Crystal  Space group  System  Functional  Result  expt.
VNbMoP3  R3  -  PBEsol  lowest optical phonon frequency at Γ (imaginary shown as negative) 203.8 cm⁻¹  -
Rh3Hg2Sb  P-3m1, No. 164  -  HSE06  lowest optical phonon frequency at Γ (imaginary shown as negative) 18.40 cm⁻¹  -
AgPt2Zn  I-4m2, No. 119  -  HSE06  lowest optical phonon frequency at Γ (imaginary shown as negative) 103.1 cm⁻¹  -
KLiSe  P4/nmm  at 3 GPa  PBEsol  lowest optical phonon frequency at Γ (imaginary shown as negative) 96.77 cm⁻¹; direction-averaged lattice contribution to the thermal conductivity at 300 K 6.162 W/m·K; in-plane (⊥ c) lattice thermal conductivity at 300 K 7.334 W/m·K; lattice thermal conductivity in the c direction at 300 K 3.819 W/m·K; κl,avg (300 K, no isotope scattering) 6.686 W/m·K  -
scheelite strontium tungstate  -  -  r²SCAN  lowest optical phonon frequency at Γ (imaginary shown as negative) 74.90 cm⁻¹; direction-averaged lattice contribution to the thermal conductivity at 300 K 3.126 W/m·K; in-plane (⊥ c) lattice thermal conductivity at 300 K 3.232 W/m·K; lattice thermal conductivity in the c direction at 300 K 2.913 W/m·K; κl,avg (300 K, no isotope scattering) 3.139 W/m·K  thermal conductivity = 3 W/(m K) (single crystal, 298 K), thermal conductivity = 3.133 W/(m K) (in the basal plane, 303.15 K, laser flash diffusivity with DSC specific heat), thermal conductivity = 2.95 W/(m K) (along c, at 303 K, by the laser flash method, on a single crystal)
Cu2GeO3  Cc, No. 9  -  PBEsol  lowest optical phonon frequency at Γ (imaginary shown as negative) 61.35 cm⁻¹  -
AgY2AsTe2  I-4m2, No. 119  at the lattice parameters of AgIn2AsTe2  HSE06  lowest optical phonon frequency at Γ (imaginary shown as negative) -29.54 cm⁻¹  -
In4GaAs5  R3m  -  r²SCAN  lowest optical phonon frequency at Γ (imaginary shown as negative) 33.35 cm⁻¹; direction-averaged lattice contribution to the thermal conductivity at 300 K 16.20 W/m·K; in-plane (⊥ c) lattice thermal conductivity at 300 K 16.95 W/m·K; κl,avg (300 K, no isotope scattering) 16.25 W/m·K  -